YScInN<sub>3</sub> (Imm2), (0 1 0) surface plane, 4.7 Å thick film
functional: PET-OMat-S (machine-learned potential)
surface energy per unit area: 0.8 J/m^2

Mg<sub>2</sub>CoO<sub>4</sub> (Fd-3m)
functional: DFT (PBE)
lattice parameter along the a axis: 8.407 Å

perovskite-type rubidium niobate (Amm2), neutral V<sub>Rb</sub>, periodic cell with 30 atoms
functional: BLYP
remark: doubtful
cell spin magnetic moment: 0.229 μ_B
maximum site-projected spin moment: 0.022 μ_B

TaW<sub>2</sub>MoS<sub>8</sub> (Pmm2), Ga<sub>W</sub> (site 1 of 2), 1 out of 4
functional: PBE+D3(BJ)
density of electronic states g(E) within roughly 0.4 eV on either side of the Fermi level: 0.243 states/eV per atom

MnP-type palladium monogermanide, (0 1 0) surface plane, 5.4 Å thick film
functional: DFT (PBE)
workfunction: 4.4 eV

CsO<sub>3</sub>Cl (P2<sub>1</sub>/m), Se<sub>Cl</sub>, 25% Se-doped
functional: DFT (PBEsol)
cell spin magnetic moment: 1 μ_B
maximum site-projected spin moment: 0.199 μ_B

dititanium nitride (Fddd)
functional: GFN1-xTB (tight binding)
mean atomic volume: 12 Å³ per atom
experiment: Ti2N (I41/amd): volume = 12.58 Å³/atom (diffraction)

HfTaC<sub>2</sub> (R-3m), N<sub>C</sub>, 12.5% N-doped
functional: DFT-LDA
lattice parameter along the a axis: 3.167 Å
cell length c: 15.57 Å
avg. dopant–NN distance (6 neighbors): 2.257 Å
change in average atomic volume: -0.687 %

rutile vanadium dioxide (P4<sub>2</sub>/mnm)
functional: BLYP
density of electronic states g(E) within roughly 0.4 eV on either side of the Fermi level: 0.514 states/eV per atom
spin polarization near the Fermi level: 82.95 %
maximum site-projected spin moment: 1.014 μ_B

La<sub>2</sub>YScO<sub>6</sub> (Cm), (0 1 0) surface plane, 5.6 Å thick film
functional: HSE06 hybrid DFT
conduction band minimum below the vacuum level: 1.0 eV

ScGe<sub>2</sub>SbTe<sub>5</sub> (P3m1), neutral Ge<sub>Te</sub> (next to 6 Ge), 36-atom supercell, referenced to the pure elements
functional: rev-vdW-DF2
formation energy E<sub>f</sub>: 1.6 eV

WMoS<sub>2</sub>Se<sub>2</sub> (P-6m2), Cr<sub>W</sub>, 1 out of 4
functional: PBE+D3(BJ)
remark: doubtful
substitution energy: 0.3 eV

tellurium-I, (0001) surface plane, 21.8 Å thick film
functional: DFT (PBE)
surface energy per unit area: 0.4 J/m^2

ordered K<sub>0.5</sub>Rb<sub>0.5</sub>Au (Fm-3m), (1 1 0) surface plane, 5.8 Å thick film
functional: PBE+D3
calculated energy band gap: 0.5 eV

Ni2GeSi (Pmm2)
functional: RPBE
density of electronic states g(E) within roughly 0.2 eV on either side of the Fermi level: 0.323 states/eV per atom
Fermi-surface average of v<sub>F</sub>: 5.741 10⁵ m/s

rutile-type chromium dioxide, (1 0 0) surface plane, 8.8 Å thick film
functional: DFT-LDA
workfunction: 6.2 eV

pyrite-type palladium diselenide, (1 0 0) surface plane, 9.3 Å thick film
functional: DFT (PBE)
surface energy per unit area: 0.2 J/m^2

Ti3CN2 (I4/mmm), neutral Ti vacancy (next to 4 C and 2 N), 30-atom cell, from the pure elements
functional: PET-MAD-S 1.6 (machine-learned potential)
formation energy E<sub>f</sub>: 5.9 eV

MoReS<sub>2</sub>Te<sub>2</sub> (Imm2), neutral V<sub>Te</sub> (next to 1 Mo and 2 Re), periodic cell with 24 atoms
functional: r2SCAN meta-GGA
mean radial shift ⟨Δr⟩ of the defect's first neighbours (negative if inward): 0.063 Å
maximum displacement of a host atom from its unrelaxed position: 0.112 Å

Ga<sub>3</sub>P<sub>2</sub>N (Cmc2<sub>1</sub>)
functional: DFT-LDA
mean atomic volume: 16 Å³ per atom

Al<sub>4</sub>MgZnO<sub>8</sub> (F-43m)
functional: r2SCANh
calculated energy band gap: 5.9 eV

Ag (Fm-3m), (111) surface, 4.8 Å film
functional: MACE-MPA-0 (machine-learned potential)
surface energy per unit area: 0.7 J/m^2
experiment: Ag (Fm-3m): mean surface energy = 1.14 J/m² (crystal-vapor)

ZrSiN2O (Cc), (010) surface, 11.5 Å film
functional: HSE06 hybrid DFT
calculated energy band gap: 3.8 eV

wurtzite cadmium selenide (P6<sub>3</sub>mc), (10-10) surface plane, 15.2 Å thick film
functional: r2SCAN meta-GGA
surface energy per unit area: 0.3 J/m^2

sodium iron arsenide, (100) surface slab, with a thickness of about 8 Å, orientation given in the ordered crystal's own axes
functional: DFT (PBE)
calculated energy band gap: 0.0 eV

Zr<sub>2</sub>Sn<sub>2</sub>Se<sub>5</sub>S<sub>3</sub>, two-dimensional crystal
functional: PET-MAD-S 1.6 (machine-learned potential)
ΔH<sub>f</sub>: -1.0 eV/atom

SnGeSi2O8 (P1), Al substituting for Si (site 2 of 2), 1 in 4
functional: DFT-LDA
remark: doubtful: it includes the strain energy of another functional's geometry
substitution energy: 2.8 eV

nickel monoaluminide (Pmmn), (0 0 1) surface plane, 20.4 Å thick film
functional: r2SCAN meta-GGA
density of electronic states g(E) within roughly 0.2 eV on either side of the Fermi level: 0.544 states/eV per atom

CdBiO<sub>2</sub>Cl (P2<sub>1</sub>/m)
functional: PBE+D3
ΔH<sub>f</sub>: -1.2 eV/atom

CdZnBr4 (C2/m)
functional: PBE+D3(BJ)
G<sub>VRH</sub>: 10.39 GPa
E<sub>Hill</sub>: 26.83 GPa
Poisson's ratio (Hill): 0.291

zinc blende aluminum antimonide, (1 1 0) surface plane, 6.6 Å thick film
functional: MS2
remark: doubtful: it includes the strain energy of another functional's geometry
surface energy per unit area: 0.7 J/m^2

RuNi<sub>3</sub> (Pmmn)
functional: DFT (PBEsol)
lattice parameter along the a axis: 4.103 Å
b lattice parameter: 5.013 Å
cell length c: 4.323 Å
crystal density: 10.35 g/cm^3
⟨d<sub>NN</sub>⟩: 2.487 Å
minimum distance between any two atoms: 2.484 Å